Al$_2$LaScSi$_2$ in No. 164
functional: HSE06 hybrid DFT
volume: 20.2 Å³/atom

FeHf$_4$Ni in No. 123
functional: DFT (PBEsol)
volume: 17.1 Å³/atom

AlInSb$_2$ in No. 160
functional: DFT (PBEsol)
volume: 31.7 Å³/atom

Ta4ZnAlN2 in P-6m2
functional: r2SCAN meta-GGA
volume: 13.7 Å³/atom

orthorhombic tridymite (silicon dioxide) in No. 20, +2% isotropic strain within the (100) plane
functional: DFT (PBEsol)
volume: 16.1 Å³/atom
expt.: unstrained SiO2 (C2221): volume 15.08 Å³/atom (diffraction)

BaCu$_2$Si in No. 59
functional: r²SCAN+rVV10
volume: 20.8 Å³/atom

Cl$_2$Se$_2$Th in No. 12
functional: HSE06+D3(BJ)
volume: 28.0 Å³/atom

BaCa3Sn8 in R32
functional: r2SCAN meta-GGA
volume: 33.5 Å³/atom

CaGa$_2$Pt$_4$Y in No. 187
functional: DFT (PBEsol)
volume: 18.4 Å³/atom

CuLi$_3$ in No. 225
functional: DFT (PBEsol)
volume: 14.7 Å³/atom

AlGaLa in No. 194
functional: rVV10
volume: 25.0 Å³/atom

Ti2O3 in Immm
functional: vdW-DF3-opt2
volume: 10.5 Å³/atom
expt.: Ti2O3 (R-3c): volume 10.53 Å³/atom (diffraction)

CuMg$_4$Pt in No. 97
functional: TM
volume: 17.8 Å³/atom

Al$_2$Cu$_2$Hf$_2$NiRh in No. 115
functional: DFT-LDA
volume: 14.1 Å³/atom

AlS$_2$Tl in No. 140
functional: PET-OMat-S (machine-learned potential)
volume: 26.1 Å³/atom

Ag3Ge in Pm-3m
functional: vdW-DF3-opt2
volume: 17.4 Å³/atom

CdPbSnTe$_3$ in No. 44
functional: r2SCAN meta-GGA
volume: 31.8 Å³/atom

Al$_2$As$_2$InP in No. 71
functional: DFT (PBEsol)
volume: 18.8 Å³/atom

GeSc$_2$ in No. 129
functional: r2SCAN meta-GGA
volume: 20.6 Å³/atom

CsCl-type MnZn
functional: LAK
volume: 15.3 Å³/atom
expt.: volume 14.47 Å³/atom (diffraction)

NbAgCu4 in F-43m
functional: HSEsol
volume: 13.1 Å³/atom

Au$_4$H$_4$S$_3$Se in No. 8
functional: r²SCAN+D3(BJ)
volume: 18.6 Å³/atom

ScPt2Cd in I-4m2
functional: MACE-MPA-0 (machine-learned potential)
volume: 17.4 Å³/atom

BrHLu in No. 166
functional: BEEF-vdW
volume: 20.1 Å³/atom